[PET-OMat-S (machine-learned potential)] metacinnabar (mercuric sulfide) (remark: without LO-TO splitting): top zone-centre optical mode = 154 1/cm [experimental value: HgS (F-43m): highest zone-centre phonon 177 cm⁻¹ (film, optical spectra)]
[PET-MAD-S 1.6 (machine-learned potential)] YTaCu2Si4 (space group P4mm): formation energy per atom = -0.38 eV atom⁻¹
[revPBE] GeSi₃Ti₂W₂ (space group Pmm2), +1% biaxial strain in the (010) plane: mean density of states in a window of roughly ±0.2 eV centred on E_F = 0.445 states/eV per atom, elastic strain energy = 2.102 meV per atom, mean in-plane stress σ_∥ (positive = tensile) = 2.124 GPa
[MS2] MAX-phase chromium aluminum carbide: formation energy per atom = -0.02 eV atom⁻¹
[PET-OMAD-S (machine-learned potential)] GeMgSi (space group R3m): shear modulus (VRH average) = 33.91 GPa, modulus of elasticity (Hill average) = 85.71 GPa, elastic tensor component C11 = 120.1 GPa, elastic tensor component C12 = 36.93 GPa, elastic tensor component C13 = 36.58 GPa, elastic tensor component C33 = 89.07 GPa
[DFT-PBE] AlGaO₄Zn (space group R3m), +1.5% uniaxial strain along [11-20]: length of lattice vector a = 3.146 Å, unit-cell parameter c = 26.00 Å, crystal density = 4.995 g/cc, nearest-neighbor distance averaged over all atoms = 1.942 Å, shortest Al nearest-neighbour distance = 2.003 Å, longest Al–X distance (X = first-shell neighbor) = 2.073 Å
[HSE06@PBE] Ga₂SSe, atomically thin sheet (remark: doubtful): IP = 6.40 eV
[GW (G0W0 from LDA)] CaH2O2 (space group P-3m1), +1.5% biaxial strain in the (0001) plane: calculated minimum direct band gap = 6.837 eV
[DFT-PBE] N₄Na₂NbTa (space group C2/m) (remark: doubtful): hole effective mass (harmonic mean over directions) = 0.339 m₀
[DFT-r2SCAN] cubic BaZrO3 (space group Pm-3m), started as Amm2: volume per atom = 14.9 Å³/atom [experimental value: volume 14.73 Å³/atom (diffraction)]
[DFT-r2SCAN] BaHfS₂Sb₂ (space group P4mm): volume per atom = 25.8 Å³/atom
[DFT-r2SCAN] ScGaN2 (space group R-3m), +1% biaxial strain in the (10-10) plane, other dimensions held: calculated E_g = 1.83 eV
[DFT-PBEsol] AgCoCu (space group P3m1), -4.5% biaxial strain in the (0001) plane (remark: doubtful): relative change in the (0001) interplanar spacing = 3.336 %
[DFT-r2SCAN] Nb₂Si₄TiV (space group Pmm2), -1.2% uniaxial strain along [100]: mean density of states in a window of roughly ±0.2 eV centred on E_F = 0.418 states/eV per atom
[PBE0@PBE] In₂SSe, atomically thin sheet, +4% uniaxial strain in its plane, at right angles to a shortest lattice vector: calculated E_g = 2.93 eV
[DFT-r2SCAN] CuLi₂O₈W₂ (space group P1̄): effective mass of electrons = 1.22 m₀
[DFT-PBE] Ni₇Si₁₆V₆ (space group Fm3̄m): formation energy per atom = -0.22 eV atom⁻¹
[DFT-PBE] O₆RuSr₂Ti (space group I4/m), +2.4% biaxial strain in the (001) plane: length of lattice vector a = 5.707 Å, unit-cell parameter c = 7.794 Å, crystal density = 5.498 g/cc, nearest-neighbor distance averaged over all atoms = 2.135 Å, shortest Ti nearest-neighbour distance = 1.930 Å, longest Ti–X distance (X = first-shell neighbor) = 2.013 Å
[MACE-MPA-0 (machine-learned potential)] Co₃Pt₂Si₁₀ (space group C2/m): wavenumber of the lowest-lying optical phonon at the Brillouin zone centre (negative if imaginary) = 39.50 1/cm
[r2SCAN+D3(BJ)] α-PbO2-type SnO2 (space group Pbcn): volume per atom = 11.8 Å³/atom [experimental value: SnO2 (P42/mnm): volume 11.92 Å³/atom (diffraction)]
[DFT-PBEsol] AlAs₄Ga₆P₃ (space group R3m), +1.5% uniaxial strain along [11-20]: volume per atom = 21.7 Å³/atom
[DFT-r2SCAN] Ga2PSb (space group R3m): mean density of states in a window of roughly ±0.2 eV centred on E_F = 0.016 states/eV per atom
[DFT (LDA)] ruthenium metal, at 7.5 GPa: mean density of states in a window of roughly ±0.2 eV centred on E_F = 0.760 states/eV per atom, mean carrier speed at the Fermi energy = 6.858 10⁵ m/s
[DFT-PBEsol] HZO (space group Pc), +2.4% uniaxial strain along [010]: longest Hf–X distance (X = first-shell neighbor) = 2.266 Å, average lateral strain = -0.606 %